| compound | symmetry | system | functional | result | experimental value |
|---|---|---|---|---|---|
| A15 V3Au | Pm-3n, cubic | +2% uniaxial deformation along [110] | DFT-LDA | density of states within about 0.2 eV of the Fermi level 1.794 states/eV per atom | - |
| orthorhombic Cd1 Pb3 S4 | Imma, orthorhombic | - | r²SCAN | formation energy -0.66 eV/atom | - |
| orthorhombic Al1 Mg2 N4 Sb1 | Pmn2_1, orthorhombic | +1.5% uniaxial deformation along [001] | r²SCAN | volume 12.6 Å³/atom | - |
| Ba4Zr3S10 | I4/mmm | +3% uniaxial strain along [110], other dimensions held | PBE0 | calculated smallest direct gap 2.235 eV; energy relative to the unstrained cell 8.077 meV/atom; uniaxial stress, positive in tension 3.190 GPa | - |
| BaPdO3 | P63/mmc | - | HSE | formation energy -1.44 eV/atom | - |
| orthorhombic Cu1 In1 Pb1 S3 | Cmcm, orthorhombic | - | r²SCAN | calculated smallest direct gap 0.948 eV | - |
| rhombohedral ordered Sr0.5Ca0.5SO4 | R-3, rhombohedral | +1.6% uniaxial deformation along [0001] | LAK | hole mass (harmonic mean over directions) 2.734 m_e | - |
| trigonal Br2 Cl4 Pb3 | P-3m1, trigonal | - | HSEsol | calculated band gap 3.79 eV | - |
| orthorhombic Ag6 Al1 Mg5 | Immm, orthorhombic | - | PET-MAD-S 1.6 (machine-learned potential) | shear modulus (Hill average) 32.06 GPa; Young's modulus (Hill average) 83.65 GPa; Poisson's ratio (Hill average) 0.305; longitudinal speed of sound in a polycrystal 4.270 km/s; transverse speed of sound in a polycrystal 2.263 km/s; elastic Debye temperature 289.6 K | - |
| tetragonal Co1 Mg1 Mn1 Pt1 | P-42m, tetragonal | - | r²SCAN | volume 14.1 Å³/atom | - |
| tetragonal TlInSe2 | I4/mcm, tetragonal | - | DFT-LDA | shear modulus (Hill average) 17.32 GPa; Young's modulus (Hill average) 44.76 GPa; elastic constant C11 55.23 GPa; elastic constant C12 21.64 GPa; elastic constant C13 22.29 GPa | C11 42.11 GPa (single crystal, ultrasonic pulse-echo overlap), C12 12.59 GPa (single crystal, ultrasonic pulse-echo overlap), C13 8.93 GPa (single crystal, ultrasonic pulse-echo overlap) |
| orthorhombic Au4 Mg3 | Immm, orthorhombic | - | r²SCAN | formation energy -0.55 eV/atom | - |